Simulation summary

crystal, space group, experiment, theory, result
monoclinic BaHf(BO3)2, C2/c, -, PBE, net spin moment 0.00 μ_B/atom
Ba2HgAs2, Cmce, -, r2SCAN, electronic dielectric permittivity εel (r2SCAN meta-GGA) 8.16
monoclinic AgScHf2O6, C2/m, -, r2SCAN, net spin moment 0.00 μ_B/atom
orthorhombic NiMnI4, Imma, -, r2SCAN+U, ΔEf -0.56 eV per atom
tetragonal Mg5Ir2Pt, P4/mmm, -, r2SCAN, ΔEf -0.46 eV per atom
monoclinic MnAl2BO6, P21, -, r2SCAN+U, net spin moment 0.00 μ_B/atom
triclinic Ca2Fe3O8, P-1, -, r2SCAN, net spin moment 0.00 μ_B/atom
rhombohedral Lu2AuS2F3, R-3m, -, HSE06, computed min. direct gap 3.62 eV; volumetric mass density 7.12 g/cc; energy above the convex hull of competing phases 97 meV per atom
tetragonal CaGa2Te4, I-4, -, r2SCAN+rVV10, net spin moment 0.00 μ_B/atom
cubic Fe2HfSi, Fm-3m, -, r2SCAN, ΔEf -0.33 eV per atom
tetragonal BaLa2Cu2Sb4, P4/nmm, -, "the learned potential PET-MAD, at its own relaxed structure and not DFT's", volume after relaxation with a machine-learning potential only 29.11 Å³/atom; energy of formation from structural optimisation using only a machine-learning force field -0.924 eV per atom; energy relative to competing phases after MLIP-only relaxation 62 meV per atom
monoclinic Co3(C2O4)(SeO3)2, C2/m, -, r2SCAN+U, volumetric mass density 4.12 g/cc; energy above the convex hull of competing phases 98 meV per atom
monoclinic CsRb2GaO3, C2/m, -, r2SCAN+rVV10, compression modulus 43 GPa
trigonal SrCoTeO6, P312, -, r2SCAN, ΔEf -1.70 eV per atom
orthorhombic Gd2O3, Pnma, "Gd2O3 (cubic, Ia-3): density = 7.41 g/cm³", r2SCAN, volumetric mass density 8.10 g/cc; energy above the convex hull of competing phases 100 meV per atom; cohesive energy 6.93 eV per atom
monoclinic Li7Si2O6(AsO4), C2, -, HSE06, computed min. direct gap 6.88 eV
orthorhombic YNi2Al3, Cmcm, -, r2SCAN, compression modulus 112 GPa
tetragonal Ba2ZrS4, I4/mmm, -, G₀W₀@r2SCAN, minimum direct band gap Eg (G0W0 on r2SCAN) 2.01 eV; offset of the smallest direct gap above the band gap in G0W0 starting from r2SCAN 0.24 eV
low-cristobalite AlPO4, C2221, "AlPO4 (P3221): volume = 12.88 Å³/atom (298 K, diffraction)", PBE, mean atomic volume 15.8 Å³/atom
monoclinic perovskite BiMnO3, C2/c, -, r2SCAN+U, ΔEf -1.68 eV per atom
rhombohedral ordered Ba0.5Sr0.5BiO3, R3, -, HSE06, net spin moment 0.00 μ_B/atom
orthorhombic RbFeO2, Pnma, -, PBE, net spin moment 0.00 μ_B/atom
Se4S4, P2/c, -, G₀W₀@r2SCAN (with r2SCAN's spin-orbit coupling added), minimum vertical band gap from one-shot GW with spin-orbit coupling 3.03 eV; computed difference between the direct and fundamental band gaps (G0W0+SOC) 0.14 eV
HfPt2, I4/mmm, -, r2SCAN, rigidity modulus 58 GPa; E-modulus 160 GPa
HoMgCu2Zn2, Imm2, -, r2SCAN, ΔEf -0.28 eV per atom
tetragonal RaGdMn2O5, P4/mmm, -, r2SCAN, ΔEf -2.74 eV per atom
cubic ZrRhAs, F-43m, -, HSE06, computed min. direct gap 1.98 eV
CoInF6, P-1, -, r2SCAN+U, mean atomic volume 13.1 Å³/atom
orthorhombic CsKHgCl4, Ama2, -, r2SCAN+rVV10, net spin moment 0.00 μ_B/atom
trigonal SnP2Se6, P-31c, -, r2SCAN+rVV10, net spin moment 0.00 μ_B/atom
NbMnP, P-62m, -, r2SCAN, net spin moment 0.27 μ_B/atom
LaIrI, P-3m1, -, r2SCAN+rVV10, net spin moment 0.00 μ_B/atom